At the r²SCAN+rVV10 level, RbTh2Se6 (space group Immm) shows a total solar absorptance of a smooth, flat surface of 64 %, a negative of the ratio of the real to the imaginary part of the permittivity at 633 nm of 0.00, a R(633 nm) of 33 %, a daylight transmittance at a film thickness of 200 nm of 16 % and a reflectance contrast between polarisations at 633 nm of 37 points. According to r²SCAN+rVV10, SnGe3Te4 (space group R3m) has a formation energy per atom of -0.09 eV atom⁻¹. According to r²SCAN, LiAu5 (space group Cmmm) has a calculated density of 16.38 g/cm^3, a decomposition energy (negative if stable) of -3 meV atom⁻¹, an atomisation energy per atom of 3.36 eV atom⁻¹ and a DOS at the Fermi level of 0.25 per eV per atom. According to r²SCAN, Ag3O (space group P-3m1) has a formation energy per atom of 0.00 eV atom⁻¹. At the HSE06 level, PrOF (space group R-3m) (remark: 4f levels left out) shows a calculated Eg^dir of 5.94 eV. According to HSE06, Pb2Ti3O8 (space group C2/m) has a calculated electronic band gap of 2.81 eV. At the r²SCAN+D4 level, Bi3CdO5I (space group P2_1) shows a net magnetic moment μ of 0.00 μB/atom. At the Boltzmann equation in r²SCAN level, NaZn2ScS4 (space group P3m1) shows a direction-averaged lattice contribution to the thermal conductivity at room temperature from Boltzmann transport theory at the r2SCAN level of 5.72 W/m·K. At the r²SCAN level, LuCo4In (space group F-43m) shows a net magnetic moment μ of 1.07 μB/atom. Experimentally, it has a saturation moment per atom of 0.5717 μB (single crystal, 5 K, SQUID magnetometry). According to HSE06, InTaO3 (space group R-3) has a calculated Eg^dir of 3.03 eV and a calculated density of 6.07 g/cm^3. At the r²SCAN level, Ba3SeS2 (space group P-3m1) shows a formation energy per atom of -2.41 eV atom⁻¹. According to HSE06, cubic sodium magnesium fluoride has an ε_inf of 1.83, a minimum optical phonon frequency at q = 0 of -58 cm-1 and a highest Γ-point phonon frequency including LO–TO splitting of 627 cm-1. According to PBEsol with the coupling to phonons, TaTc3C (space group Pm-3m) has a γ of 12.92 mJ/(mol K²). According to r²SCAN, SrHf4(PO4)6 (space group R-3) has a volume of 14.5 A^3/atom. At the the learned potential PET-MAD level, Zr2SI2 (space group P-3m1) shows an energy above the crystal of the most stable alternative structure found, with both relaxed and evaluated by a machine-learned potential of 0.0 meV atom⁻¹. At the r²SCAN level, LaTaO4 (space group C2/c) shows a formation energy per atom of -3.52 eV atom⁻¹.